PtPdNi2 [C2/m], -2% uniaxial strain along [100] by PBEsol → lattice parameter a 8.319 Å, b-axis length 2.675 Å, lattice constant c 4.651 Å, ρ 13.65 g/cm³, avg. NN distance r_NN 2.552 Å, distance from palladium to the closest atom in its first coordination shell 2.556 Å
La₃Al₃N₂O₆ [Cm, #8] by PBEsol → lattice parameter a 12.15 Å, b-axis length 5.846 Å, lattice constant c 7.157 Å, ρ 4.948 g/cm³, avg. NN distance r_NN 1.914 Å, interaxial angle β in the conventional cell 124.8 degrees
Sc₃InAlN₅ [I4mm, #107] by PBEsol → lattice parameter a 3.150 Å, lattice constant c 22.23 Å, ρ 5.219 g/cm³, avg. NN distance r_NN 2.130 Å
ZnI₂O₆ [P2₁, #4] by r2SCAN → lattice parameter a 5.496 Å, b-axis length 5.119 Å, lattice constant c 9.423 Å, ρ 5.200 g/cm³, avg. NN distance r_NN 1.847 Å, interaxial angle β in the conventional cell 90.54 degrees; vs experimental value: a = 5.465, b = 10.952, c = 5.129 Å (monoclinic, 300 K, c setting, powder XRD, on the paper's own axes); ZnI2O6 (phase not stated): density 4.98 g/cm³ (288 to 298 K)
HfCo₂Si [P4/mmm, #123], under uniaxial strain of -1% in the [110] direction by PBEsol → lattice parameter a 2.767 Å, lattice constant c 6.489 Å, ρ 10.84 g/cm³, avg. NN distance r_NN 2.446 Å, distance from hafnium to the closest atom in its first coordination shell 2.735 Å, longest center-to-vertex distance in the Hf coordination polyhedron 2.767 Å
PtSSe [Cm, #8], ordered P3m1 structure by PBE+D3(BJ) → lattice parameter a 6.371 Å, b-axis length 3.679 Å, lattice constant c 4.713 Å, ρ 9.204 g/cm³, avg. NN distance r_NN 2.452 Å
PbSeO3 [P21/m], -0.5% uniaxial strain along [100] by rev-vdW-DF2 → lattice parameter a 4.500 Å, b-axis length 5.574 Å, lattice constant c 6.622 Å, ρ 6.970 g/cm³, avg. NN distance r_NN 1.892 Å, distance from selenium to the closest atom in its first coordination shell 1.720 Å; vs experimental value: PbSeO3 (P21/m): a = 4.544, b = 5.514, c = 6.634 Å (single crystal, single-crystal X-ray diffraction, on the paper's own axes); unstrained PbSeO3 (monoclinic, P21/m): density 7 g/cm³ (298 K)
RbCu₂CoO₃ [Pnma, #62] by PBE+U → lattice parameter a 9.060 Å, b-axis length 7.721 Å, lattice constant c 7.812 Å
TaNbN2 [P-3m1] by PBE → lattice parameter a 2.975 Å, lattice constant c 11.21 Å, ρ 11.67 g/cm³, avg. NN distance r_NN 2.212 Å, distance from niobium to the closest atom in its first coordination shell 2.211 Å, longest center-to-vertex distance in the Nb coordination polyhedron 2.224 Å
SrFe₂Si₂O₈ [P3̄, #147] by PBE+U → lattice parameter a 5.362 Å, lattice constant c 7.868 Å
AuAg3 [Cmmm], -1.5% uniaxial strain along [001] by PBE → lattice parameter a 5.870 Å, b-axis length 8.437 Å, lattice constant c 2.864 Å, ρ 12.19 g/cm³, avg. NN distance r_NN 2.864 Å, distance from silver to the closest atom in its first coordination shell 2.864 Å
B2 NiAl, external pressure of 3 GPa by r2SCAN → lattice parameter a 2.847 Å, ρ 6.164 g/cm³, avg. NN distance r_NN 2.466 Å, distance from aluminum to the closest atom in its first coordination shell 2.466 Å, longest center-to-vertex distance in the Al coordination polyhedron 2.466 Å, (V − V_0)/V_0 -1.620 %; vs experimental value: NiAl (B2, Pm-3m) at ambient pressure: a = 2.887 Å; NiAl (Pm-3m) at ambient pressure: density 5.86 g/cm³
wurtzite InP [P6₃mc, #186] by PBE → lattice parameter a 4.206 Å, lattice constant c 6.901 Å, ρ 4.581 g/cm³, avg. NN distance r_NN 2.577 Å; vs experimental value: InP (F-43m): density 4.787 g/cm³ (300 K); InP (P63mc): a = 4.142, c = 6.801 Å (nanostructure, X-ray diffraction)
LiZnC₁₂ [P6/mmm, #191] by PBEsol → lattice parameter a 4.285 Å, lattice constant c 10.31 Å, ρ 2.193 g/cm³, avg. NN distance r_NN 1.648 Å
MgZnO2 [P3m1], at 10 GPa by PBE → lattice parameter a 3.209 Å, lattice constant c 10.27 Å, ρ 4.411 g/cm³, avg. NN distance r_NN 1.949 Å
ScIn3N4 [P3m1] by PBEsol → lattice parameter a 3.535 Å, lattice constant c 11.20 Å, ρ 6.104 g/cm³, avg. NN distance r_NN 2.131 Å